DFT results

Formula & Symmetry & Theory & Remark & top zone-centre optical mode [1/cm] & lab value \\
\hline
Sc2Se3 & C2/c & r²SCAN & without LO-TO splitting & 310 & - \\
Cu4P3Se4 & P-1 & r²SCAN & without LO-TO splitting & 503 & - \\
HfO2 & Pbca & r²SCAN & without LO-TO splitting & 792 & HfO2 (P21/c): highest zone-centre phonon = 773 cm⁻¹ (Raman scattering) \\
La(CN2)Br & P21/m & r²SCAN & without LO-TO splitting & 2041 & - \\
NaGa(NH2)4 & P21/c & r²SCAN+rVV10 & has imaginary modes; without LO-TO splitting & 3555 & - \\
full-Heusler YPd2Pb & - & r²SCAN & without LO-TO splitting & 151 & - \\
Bi2Te3-type In2Te3 & - & r²SCAN+rVV10 & has imaginary modes; without LO-TO splitting & 156 & - \\
BaAg2F4 & I41/a & r²SCAN & has imaginary modes; without LO-TO splitting & 347 & - \\
Ca3Fe2Ge3O12 garnet & - & r²SCAN+U & without LO-TO splitting & 819 & - \\
Zr2Fe3Ge & P63/mmc & r²SCAN & without LO-TO splitting & 311 & - \\
C4H6CoO6 & P21/c & r²SCAN+U+rVV10 & without LO-TO splitting & 3190 & - \\
LaNiIrO6 & P312 & r²SCAN+U & has imaginary modes; without LO-TO splitting & 738 & - \\